{"formula": "SeSCl2", "sg": "No. 146", "xc": "r2SCAN+D4", "volume [Å3/atom]": 37.2}
{"formula": "hafnium tantalum oxide HfTa3O6", "sg": "No. 148", "xc": "r²SCAN", "volume [Å3/atom]": 13.9}
{"formula": "potassium manganese antimonide KMnSb2", "sg": "No. 139", "xc": "r2SCAN+rVV10", "volume [Å3/atom]": 30.3}
{"formula": "RaRu2O6", "sg": "Fd-3m", "xc": "r²SCAN", "volume [Å3/atom]": 14.1}
{"formula": "CuV2O6 (copper metavanadate)", "sg": "No. 123", "xc": "r²SCAN", "volume [Å3/atom]": 26.8}
{"formula": "ordered K0.5Na0.5MgF3", "sg": "No. 225", "xc": "HSE06", "volume [Å3/atom]": 12.4}
{"formula": "palladium tantalum sulfide PdTa2S6", "sg": "No. 12", "experimental value": "volume = 19.25 Å³/atom (diffraction)", "xc": "r²SCAN", "volume [Å3/atom]": 18.8}
{"formula": "KCu2H3O2(SO4)2", "sg": "C2/m", "xc": "r²SCAN", "volume [Å3/atom]": 10.6}
{"formula": "cesium silver fluoride CsAgF3", "sg": "No. 221", "experimental value": "CsAgF3 (I4/mcm): volume = 17.94 Å³/atom (diffraction)", "xc": "r2SCAN+rVV10", "volume [Å3/atom]": 16.9}
{"formula": "(C6H4O2)(Cl2)", "sg": "P-1", "xc": "r2SCAN+D4", "volume [Å3/atom]": 14.2}
{"formula": "RbBr2F", "sg": "No. 123", "xc": "r2SCAN+rVV10", "volume [Å3/atom]": 28.8}
{"formula": "Cs2AgTaS4", "sg": "P-1", "experimental value": "Cs2AgTaS4 (Fddd): volume = 32.40 Å³/atom (diffraction)", "xc": "r2SCAN+rVV10", "volume [Å3/atom]": 30.1}
{"formula": "BaIr2Ge5", "sg": "P4mm", "xc": "r²SCAN", "volume [Å3/atom]": 19.5}
{"formula": "VBO4", "sg": "No. 141", "xc": "r²SCAN", "volume [Å3/atom]": 7.9}
{"formula": "sodium iron sulfide NaFeS2", "sg": "No. 146", "experimental value": "NaFeS2 (I222): volume = 22.84 Å³/atom (diffraction)", "xc": "r²SCAN", "volume [Å3/atom]": 26.4}
{"formula": "Ba2MnZn2Sb2O2", "sg": "No. 139", "xc": "r²SCAN", "volume [Å3/atom]": 21.5}
{"formula": "NaPtZn2 intermetallic", "sg": "No. 225", "xc": "r²SCAN", "volume [Å3/atom]": 15.3}
{"formula": "Li2MgGeS4", "sg": "No. 82", "xc": "r²SCAN", "volume [Å3/atom]": 20.9}
{"formula": "tantalum cobalt boride TaCo2B3", "sg": "No. 191", "xc": "r²SCAN", "volume [Å3/atom]": 9.0}
{"formula": "Fe2C (diiron carbide)", "sg": "No. 58", "xc": "GGA-PBE", "volume [Å3/atom]": 9.4}
{"formula": "Li2YBO4", "sg": "No. 121", "xc": "r²SCAN", "volume [Å3/atom]": 8.8}
{"formula": "LaPtZn2 intermetallic", "sg": "No. 63", "xc": "r²SCAN", "volume [Å3/atom]": 20.0}
{"formula": "silver zinc fluoride AgZnF3", "sg": "No. 123", "case": "spin-paired calculation", "experimental value": "AgZnF3 (Pm-3m): volume = 11.77 Å³/atom (diffraction)", "xc": "r2SCAN+U", "volume [Å3/atom]": 12.3}
{"formula": "lutetium chromium oxide Lu3CrO6", "sg": "No. 206", "xc": "r2SCAN+U", "volume [Å3/atom]": 12.8}